Simulation summary

According to PET-OMat-S (machine-learned potential), Ga5BP6 (space group P3m1) has a bulk modulus B0 of 83 GPa. At the PET-OMat-S (machine-learned potential) level, KTiH3 (space group Pm-3m, No. 221) (remark: not the ground state) shows a bulk modulus B0 of 42 GPa. At the PET-OMat-S (machine-learned potential) level, Ti2NiSn (space group Ama2, No. 40) shows a bulk modulus B0 of 115 GPa. According to DFT (LDA), rutile-type silica has a bulk modulus B0 of 313 GPa. In experiments on SiO2 (P42/mnm), the bulk modulus is 309.9 GPa (rutile-type (stishovite), 300 K, X-ray diffraction in diamond anvil cell). According to DFT (LDA), ordered Sn0.375Si0.625 (space group P-43m, No. 215) has a bulk modulus B0 of 71 GPa. According to DFT-PBE, yttrium bismuthide (space group Fm-3m, No. 225) (constrained to the YSb lattice) has a bulk modulus B0 of 71 GPa. At the DFT-PBEsol level, rock salt tantalum carbide shows a bulk modulus B0 of 345 GPa. As measured, it has a bulk modulus of 330 GPa (298 K, isothermal). At the PET-OMAD-S (machine-learned potential) level, ordered TiSi0.5Ge0.5 (space group Pmmm, No. 47) shows a bulk modulus B0 of 128 GPa. At the PET-MAD-S 1.6 (machine-learned potential) level, HfVRe (space group Imma, No. 74) shows a bulk modulus B0 of 177 GPa. According to DFT-PBEsol, RuGa (space group Pm-3m, No. 221) (constrained to the RuSi lattice) has a bulk modulus B0 of 332 GPa. According to DFT-PBEsol, delafossite CuInO2 (space group R-3m) has a bulk modulus B0 of 135 GPa. According to rigid-ion Morse (force field), scandium aluminate (space group R3c, No. 161) has a bulk modulus B0 of 211 GPa. In experiments on ScAlO3 (orthorhombic perovskite, Pnma), the bulk modulus is 232 GPa (298 K). At the rigid-ion Morse (force field) level, rutile tin dioxide (space group P42/mnm, No. 136) shows a bulk modulus B0 of 214 GPa. As measured, it has a bulk modulus of 218 GPa (rutile, K' assumed 7). According to DFT-PBE, zirconium germanate (space group P4/nbm, No. 125) has a bulk modulus B0 of 215 GPa. In experiments on ZrGeO4 (I41/a), the bulk modulus is 238 GPa (high-pressure angle-dispersive powder X-ray diffraction). At the MACE-MPA-0 (machine-learned potential) level, silver metagermanate (space group Cmc21, No. 36) shows a bulk modulus B0 of 60 GPa. At the DFT-PBEsol level, NbSiC2 (space group P63mc) shows a bulk modulus B0 of 201 GPa.